* Cd$_2$PbS$_2$Te (I$\bar{4}$m2): PBEsol (remark: doubtful) mean electronic dielectric constant ε$_∞$ 7.508, long-wavelength refractive index n$_∞$ averaged over polarisation directions 2.740
* ZnAlPSe (R3m): PET-OMAD-S (machine-learned potential) volume per atom 21.3 Å³ per atom
* InAl3P2As2 (Amm2): GFN1-xTB (tight binding) volume per atom 22.6 Å³ per atom
* Hf$_2$TiSi$_6$ (C222): PBEsol intrinsic resistivity at 300 K 16.0 μΩ cm
* Zr$_3$Ga (Pm$\bar{3}$n): MS-B86bl volume per atom 20.8 Å³ per atom
* ordered Cd$_{0.75}$Zn$_{0.25}$Te (R3m): PBEsol ΔE$_f$ -0.37 eV atom⁻¹
* Rh$_2$In$_3$ (P$\bar{3}$m1), 16 GPa: r²SCAN a-axis length 4.335 Å, lattice constant c 5.342 Å, density ρ 10.51 g/cm^3, average nearest-neighbour interatomic distance 2.632 Å, minimum first-shell distance around Rh 2.631 Å, longest center-to-vertex distance in the Rh coordination polyhedron 2.981 Å
* MoB3 (R-3m): WC volume per atom 9.1 Å³ per atom
* Ti$_2$Ag$_2$C (R$\bar{3}$m): r²SCAN (remark: doubtful) phonon contribution to the basal-plane electrical resistivity at 300 K 50.69 μΩ cm, c-axis resistivity due to electron-phonon scattering at 300 K 46.67 μΩ cm, λ$_e$-ph 0.229, electronic MFP λ$_e$ (T = 300 K) 7.155 nm
* TiO$_2$ (Fd$\bar{3}$m): LDA volume per atom 23.6 Å³ per atom; vs lab value: TiO2 (P42/mnm): volume = 10.38 Å³/atom (diffraction)
* SrRh$_3$Zn$_2$ (P6/mmm): SevenNet-0 (machine-learned potential) C44 43.33 GPa, Poisson's ratio (Hill) 0.336, longitudinal acoustic velocity (polycrystalline average) 4.632 km s⁻¹, transverse sound velocity v$_t$ of the polycrystalline aggregate 2.304 km s⁻¹, Debye temperature from elastic constants 292.6 K
* PdAgSn$_4$ (P4/mmm): r²SCAN phonon contribution to the basal-plane electrical resistivity at 300 K 19.36 μΩ cm, c-axis resistivity due to electron-phonon scattering at 300 K 15.89 μΩ cm, λ$_e$-ph 0.633, electronic MFP λ$_e$ (T = 300 K) 7.151 nm